Calculated properties

At the r²SCAN+D4 level, chalcopyrite MnGeAs2 (remark: in its own antiferromagnetic order) shows a magnetic moment per atom of 0.00 μB/atom.
According to vdW-DF-cx, TbMnO3 in Pnma (remark: in its own antiferromagnetic order; 4f moments left out) has a magnetic moment per atom of 0.00 μB/atom.
According to revPBE, CsCl-type LuPd in Pm-3m has a magnetic moment per atom of 0.00 μB/atom.
According to DFT (PBEsol), GdAg2 in I4/mmm has an atomic volume of 21.0 Å³ per atom. In the lab, it shows a volume of 21.84 Å³/atom (diffraction).
At the r²SCANh level, LuNiSi3 in Cmmm shows an enthalpy of formation of -0.69 eV atom⁻¹.
At the BLYP level, zincblende GaN shows an atomic volume of 12.1 Å³ per atom. Measurements on GaN (P63mc) find a volume of 11.52 Å³/atom (diffraction).
According to r²SCAN+D3, CuB2O4 in No. 122 has a m_spin(Cu) of 0.70 μB.
According to revTPSS, SmAlO3 in Pnma has an atomic volume of 10.5 Å³ per atom. Experiment gives it a volume of 10.46 Å³/atom (diffraction).